Simulation summary

Nb₂CN (space group P3m1), (112̄0) face, slab thickness = 8.1 Å by DFT (PBE) (remark: doubtful: it includes the strain energy of another functional's geometry) -> surface energy 1.5 J/m2
Mg₂Y Laves phase, (101̄0) face, slab thickness = 15.6 Å by DFT (PBEsol) -> work function 3.4 eV
LiMnPO₄ (space group I4̄) by DFT (PBEsol) -> lattice constant a 4.835 Å, lattice constant c 7.451 Å, density 2.991 g/cm³, mean distance to the nearest neighbour 1.686 Å, shortest distance between two atoms 1.553 Å; vs experiment: LiMnPO4 (lithiophilite, Pnma): density 3.5 g/cm³
ordered Mg₀.₈Zn₀.₂O (space group Immm), nitrogen substitutional on oxygen (N_O) (site 1 of 3), 1/25 substitution by PBE+D3 -> net spin moment of the cell 1 μB, largest spin moment on one atom 0.588 μB
Si by r2SCAN meta-GGA -> volume 20 Å³/atom; vs experiment: volume 20.02 Å³/atom (298 K, diffraction)
ZrSeTe (space group P3m1), isolated sheet, 2-layer by DFT-LDA -> work function 5.1 eV
Na4Cu2Ti2S7Cl (space group P3m1), far pair by DFT (PBEsol) -> shortest distance between the two Cl atoms 4.880 Å
ordered HfSe₁.₅S₀.₅ (space group P3̄m1) by rev-vdW-DF2 -> volume 25 Å³/atom
CoNiSi₄ (space group R3̄m), neutral cobalt vacancy defect (Vac_Co), pure-element reservoirs, 24-atom supercell by PET-OMat-S (machine-learned potential) -> formation energy 3.0 eV
NbWGe₂Si₂ (space group Cm), (010) face, slab thickness = 9.8 Å by DFT (PBEsol) -> work function 4.6 eV
GaAlB₂N₄ (space group P3m1), (112̄0) face, slab thickness = 4.3 Å by optB88-vdW -> ionization energy 5.3 eV
Ge, (001) face, H-passivated thin film, t = 4.3 Å by DFT-LDA -> ionization energy 5.6 eV
ordered Hf₀.₅Ti₀.₅O₂ (space group P2₁/c), (001) face, slab thickness = 7.8 Å by DFT (PBE) -> ionization energy 6.4 eV
ordered FeSe₀.₅Te₀.₅ (space group Pmmn) by DFT (PBE) -> density of states within about 0.2 eV of the Fermi level 0.974 states/eV per atom, spin polarisation near the Fermi level -22.05 %, largest spin moment on one atom 1.607 μB
Hf₂ZrS₅Te (space group Cm) by PBE+D3(BJ) -> mean spacing of the layers 6.018 Å
β-Si₃N₄ (space group P6₃/m), (0001) face, slab thickness = 5.9 Å by PBEsol+D3 -> calculated smallest direct gap 2.138 eV; vs experiment: bulk Si3N4 (c (cubic), Fd-3m): band gap 4.8 eV
Si₂CGe (space group Cm), neutral germanium vacancy defect (Vac_Ge) (site 2 of 3), pure-element reservoirs, 24-atom supercell by PBE+rVV10L (remark: doubtful: it includes the strain energy of another functional's geometry) -> formation energy 0.1 eV
Li₅In₄, (0001) thin film, slab thickness ca. 9 Å, Miller indices {111} in the underlying cubic lattice, Cd substitution at the outermost Li positions by r2SCAN meta-GGA (remark: doubtful) -> density of states within about 0.2 eV of the Fermi level 0.207 states/eV per atom
Ti₃InO₆ (space group R3) by DFT (PBE) -> density of states within about 0.4 eV of the Fermi level 0.567 states/eV per atom, spin polarisation near the Fermi level 65.22 %, largest spin moment on one atom 0.713 μB, energy of mixing from Ti2O3 and In2O3 in the R-3c structure 91.98 meV/atom
HfSn₂S₅Se (space group Cm), isolated sheet, 2-layer by HSE06@PBE -> calculated band gap 1.3 eV
4H-ZnS (space group P63mc), (10-10) surface, 13.3 Å film by PBEsol+D3 -> ionization energy 5.9 eV; vs experiment: ZnS (phase not stated): ionisation energy 7.5 eV (photothreshold)
NaAgSc₂TeSe₃ (space group Pmmm) by DFT (PBE) -> formation energy -1.1 eV/atom
Y₄HfTi₂SnO₁₄ (space group C2/m) by DFT-LDA -> calculated band gap 2.9 eV
Co2NiCu (space group I4/mmm), (100) surface, 5.1 Å film by DFT (PBEsol) -> net magnetic moment 1.1 μB/atom